First-principles data

formula  symmetry  method  remark  net magnetic moment [μB per atom]  observed
TlCuHfS3  Cmcm  HSE06  -  0.00  -
RhInSb  Cmce  r2SCAN+rVV10  -  0.00  -
MnPS₃ (manganese phosphorus trisulfide)  C2/m  r2SCAN+rVV10  -  0.00  -
Rb₈Li₈Mg₇RuO₁₆  Cm  r²SCAN  -  0.00  -
TaNbV  Fmm2  r²SCAN  -  0.00  -
ThHf₂N₄  Cmcm  r²SCAN  -  0.00  -
Cu₁₆Mg₈Ge₇IrTe₃₂  C2  r2SCAN+rVV10  -  0.00  -
ZrNbCo₄  F-43m  r²SCAN  -  0.89  -
BiCuTe₂  Pnma  r2SCAN+rVV10  -  0.00  -
Cd₂ZnTe₃  Cc  r²SCAN  -  0.00  -
Cu₂HgSiS₄  Pmn2₁  r2SCANh  -  0.00  -
Ho₂GaSi  P2₁/m  GGA-PBEsol  4f moments left out  0.00  -
Y₅AuSe₄  I4/m  r²SCAN  -  0.00  -
Zr₇Pd₁₆Ga₈Bi  Fm-3m  r²SCAN  -  0.00  -
Lu₂HgO₄  Fd-3m  r²SCAN  -  0.00  -
La₃SbO₃  C2/m  HSE06  -  0.00  -
TlBC₄N₄ (thallium tetracyanoborate)  I4₁/a  r²SCAN  -  0.00  -
Eu₃Bi₂S₄F₄  I4/mmm  r2SCAN+rVV10  the magnetic order is undecided  1.57  saturation moment per atom = 1.291 μB (polycrystal, saturation value of a Brillouin fit to M(H) at 5 K)
SrSi₂O₅  P-1  r2SCAN+rVV10  -  0.00  -
NiPt₁₅Si₂₄  P3m1  r²SCAN  -  0.00  -
Ti₆AuZn  Fm-3m  r²SCAN  the magnetic order is undecided  0.28  -
ZnC₄N₂H₁₄Cl₄  P2₁/c  r2SCAN+D4  -  0.00  -
CaMgS2  R-3m  r²SCAN  -  0.00  -
Zr8CO3  C2/m  r²SCAN  -  0.00  -